Computed values

With LAK, we obtain for Al3W2 (P4/m, no. 83) an atomic volume of 15.3 A^3/atom. Experiment gives unstrained InAgO2 (R-3m) a volume of 14.63 Å³/atom (diffraction). Calculations on delafossite InAgO2 (R-3m, no. 166) (uniaxially strained by -1% along [11-20]) with DFT-PBEsol yield an atomic volume of 14.5 A^3/atom. Calculations on In2Cu3Ni (P-3m1, no. 164) (biaxial ε∥ = -1.2%, (10-10) plane) with DFT-r2SCAN yield an atomic volume of 14.3 A^3/atom. When unstrained InPt3 (Pm-3m) is measured, the volume is 15.86 Å³/atom (diffraction). Calculations on L12 InPt3 (Pm-3m, no. 221) (uniaxially strained by +3.6% along [001]) with DFT (LDA) yield an atomic volume of 15.7 A^3/atom.